VMoC [P3m1] | r²SCAN | E_form: -0.35 eV atom⁻¹
Ba2ZnTeF4 [Pm] | r²SCAN | E_form: -3.17 eV atom⁻¹
Mn3Fe3As2P [P-62m] | r²SCAN | E_form: -0.34 eV atom⁻¹
D019 Zr3Al | r²SCAN | E_form: -0.30 eV atom⁻¹
LiAl2SbO6 [R3] | r²SCAN | E_form: -2.55 eV atom⁻¹
Sc2Hf3Co3Cu2Ge2Sb3 [R3m] | r²SCANh | E_form: -0.64 eV atom⁻¹
La3BeSb5 [P63/mcm], spin polarization neglected | r²SCAN+rVV10 | E_form: -0.83 eV atom⁻¹
AlVO3 [R-3] | r²SCAN+U+rVV10 | E_form: -2.94 eV atom⁻¹
In32Sb2Te15S31 [Cm] | HSEsol | E_form: -0.53 eV atom⁻¹
RaTiN2 [Cmce] | r²SCAN+rVV10 | E_form: -1.48 eV atom⁻¹
Y7AlGeSi7O28 [P1] | PBE0 | E_form: -3.24 eV atom⁻¹
SrAg2Sn2Cl8 [Pnn2] | r²SCAN+rVV10 | E_form: -1.37 eV atom⁻¹
Ca7Mn8Si17O48 [P1] | r²SCAN+U | E_form: -2.96 eV atom⁻¹
La15Pt7Ge9 [P21/m] | r²SCAN | E_form: -1.01 eV atom⁻¹
Sr2BiVO6 [Cmc21] | r²SCAN | E_form: -2.69 eV atom⁻¹
NiZnSb [F-43m] | r²SCAN | E_form: -0.24 eV atom⁻¹
FeAlN2 [P3m1] | r²SCAN | E_form: -0.82 eV atom⁻¹
Co2GeAs5 [P1], spin polarization neglected | r²SCAN | E_form: -0.18 eV atom⁻¹
MgPt [P4/mmm] | r²SCAN-L | E_form: -0.89 eV atom⁻¹ [experimental value: MgPt (P213): formation enthalpy -157 kJ/mol (give or take 0.022, at 298 K, by solution calorimetry)]
NaNi2Si2 [I4/mmm] | r²SCAN | E_form: -0.30 eV atom⁻¹
Ba7NiFe8As16O44 [Pm] | r²SCAN+U | E_form: -1.89 eV atom⁻¹
Ag2Au3Sc5O10 [C2/m] | r²SCAN | E_form: -2.47 eV atom⁻¹
Fe3CoGa [Cm] | r²SCAN | E_form: -0.12 eV atom⁻¹
ThCr2Si2-type SrCo2Si2 | r²SCAN | E_form: -0.46 eV atom⁻¹
SrSi6N8 [Imm2] | r²SCAN | E_form: -1.30 eV atom⁻¹
W9Tc11Zn3Si37 [P4mm] | r²SCAN | E_form: -0.38 eV atom⁻¹
Cu3Sc2AlO6 [P63/mcm] | r²SCAN | E_form: -2.46 eV atom⁻¹
brookite titania | HSE | E_form: -3.19 eV atom⁻¹ [experimental value: formation enthalpy -941.8 kJ/mol, or -3.254 eV/atom (brookite, 298 K)]
W7Re2B4C7 [P3m1] | r²SCAN | E_form: -0.23 eV atom⁻¹
Y3PdAg [R3] | r²SCAN | E_form: -0.46 eV atom⁻¹
KInSe [Cmcm] | r²SCAN+rVV10 | E_form: -0.98 eV atom⁻¹
TiTa2WP4 [Pmm2] | r²SCAN | E_form: -0.93 eV atom⁻¹